Experimentally, Si3N4 (P63/m) has a formation enthalpy of -828 kJ/mol (powder, 298.15 K, fluorine combustion calorimetry).
Task: estimate the PBEsol+D3(BJ) result for beta-Si3N4 [P63/m] (remark: doubtful: it includes the strain energy of another functional's geometry).
Answer: formation enthalpy -1.33 eV atom⁻¹

Task: estimate the LDA result for Zn3InAlO6 [R3m] (+1% biaxial strain in the (0001) plane).
Answer: computed minimum vertical band gap 1.352 eV

Task: estimate the GGA-PBEsol result for zinc antimonide (Zn2Sb) [P4/nmm].
Answer: crystallographic density Dx 7.497 g/cm³, average distance from each atom to its closest neighbor 2.687 Å, a-axis lattice constant 4.001 Å, c-axis length 6.989 Å and mean first-shell distance at the Zn site 2.842 Å

Task: estimate the GW (G0W0 from PBEsol) result for thallium yttrium sulfide (TlYS2) [R-3m].
Answer: computed energy gap 2.23 eV

Task: estimate the WC+SOC result for La2Ag4CaCd [P4/mmm].
Answer: DOS near EF (about ±0.2 eV) 0.798 states/eV per atom

Q: What does CHGNet 0.3.0 (machine-learned potential) give for bismuth ruthenium oxide (BiRuO3) [P4mm]?
A: The cell volume per atom is 13.4 Å³ per atom.

Task: estimate the GGA-PBEsol result for a 2D form of PbSTe (on the lattice of SnSTe) (remark: doubtful).
Answer: work function φ 5.39 eV

Task: estimate the GGA-PBEsol result for the Re-Ru compound ReRu [P-3m1].
Answer: computed energy gap 0.00 eV

Q: What does optB86b-vdW give for a 2D form of vanadium tin selenide (VSnSe4) (+0.75% biaxial strain in its plane)?
A: The work function φ is 5.69 eV.

Q: What does GGA-PBEsol give for Br2Cl3K5 [R-3m] (+2.4% shear strain between [0001] and [11-20])?
A: The average distance from each atom to its closest neighbor is 3.134 Å, the distance from bromine to the closest atom in its first coordination shell is 3.217 Å and the first-shell Br bond distance (max.) is 3.279 Å.

Task: estimate the GLLB-SC result for K3NaS2O8 [P-3m1].
Answer: computed energy gap 10.03 eV

Task: estimate the GGA-PBE result for CuBiS2 [Pnma].
Answer: CBM effective mass 0.44 m_e

Task: estimate the vdW-DF2 result for the Hf-Ti compound HfTi3 [Imm2].
Answer: cell volume per atom 19.4 Å³ per atom

Q: What does LDA give for a 2D form of GeSeSnTe?
A: The computed minimum vertical band gap is 0.678 eV.

Q: What does WC give for tantalum sulfide (Ta2S5) [I4/mmm]?
A: The cell volume per atom is 33.5 Å³ per atom.

Experimentally, BN (F-43m) has a density of 3.48 g/cm³ (cubic, zincblende, theoretical density) and a = 3.616 Å (zincblende, X-ray powder diffraction).
Task: estimate the rev-vdW-DF2 result for BN [F-43m].
Answer: crystallographic density Dx 3.468 g/cm³, average distance from each atom to its closest neighbor 1.569 Å, a-axis lattice constant 3.622 Å and shortest B–X distance (X any atom) 1.569 Å

Q: What does GGA-PBE give for a 2D form of SeTeTi (on the lattice of ZrSeTe)?
A: The valence band maximum below the vacuum level is 4.97 eV.

Q: What does PET-OMAD-S+D3(BJ) (machine-learned potential) give for gallium aluminum oxide (Ga3AlO6) [Cm]?
A: The cell volume per atom is 10.1 Å³ per atom.

As measured, CsI (Pm-3m) has a volume of 47.62 Å³/atom (diffraction).
Task: estimate the LDA result for cesium iodide (CsI) [Fm-3m].
Answer: cell volume per atom 52.5 Å³ per atom

Q: What does PET-OMat-S (machine-learned potential) give for Co6HfZr2Si6 [C2/m] (-0.75% uniaxial strain along [100])?
A: The cell volume per atom is 13.4 Å³ per atom.

Q: What does PBE+D3(BJ) give for AlB3N4 [Imm2] (at 3 GPa)?
A: The a-axis lattice constant is 2.628 Å, the unit-cell parameter b is 12.35 Å, the c-axis length is 4.694 Å, the crystallographic density Dx is 2.517 g/cm³, the average distance from each atom to its closest neighbor is 1.495 Å and the distance from aluminum to the closest atom in its first coordination shell is 1.657 Å.

Task: estimate the vdW-DF-cx result for the Ga-Ni-Al compound GaNi2Al [Fm-3m].
Answer: compression modulus 170 GPa

Task: estimate the BLYP result for indium yttrium aluminum nitride (InY3Al2N6) [P3m1].
Answer: directionally averaged hole effective mass (harmonic mean) 0.840 m_e

Task: estimate the rev-vdW-DF2 result for a 2D form of gallium telluride (GaTe) (+0.75% biaxial strain in its plane).
Answer: valence band maximum below the vacuum level 5.36 eV

Q: What does SevenNet-l3i5 (machine-learned potential) give for aluminum nitride (AlN) (-2.4% biaxial strain in the (0001) plane)?
A: The minimum optical phonon frequency ω_min at the Γ point (imaginary modes negative) is 226.8 cm⁻¹.

Q: What does PET-OMAD-S (machine-learned potential) give for a 2D form of indium selenide (InSe)?
A: The average in-plane Young's modulus Y2D is 45.07 N/m.

Task: estimate the LDA result for GaS2Se2V [P-4m2] (-1.5% biaxial strain in the (001) plane).
Answer: net magnetic moment μ 0.16 Bohr magnetons per atom

Task: estimate the PET-OMat-S (machine-learned potential) result for As3BIn2 [Imm2].
Answer: cell volume per atom 23.5 Å³ per atom

Task: estimate the LDA result for NbMoN2 [P-3m1].
Answer: formation enthalpy -1.06 eV atom⁻¹

Q: What does LDA give for cubic O3PbTi [Pm-3m] (at 8 GPa)?
A: The CBM effective mass is 0.63 m_e.

Q: What does HSE give for δ-FeSe?
A: The net magnetic moment μ is 0.00 Bohr magnetons per atom.

Task: estimate the GGA-PBE result for lutetium yttrium aluminum oxide (LuYAl2O6) [P4/mmm] (at 3 GPa).
Answer: computed minimum vertical band gap 3.660 eV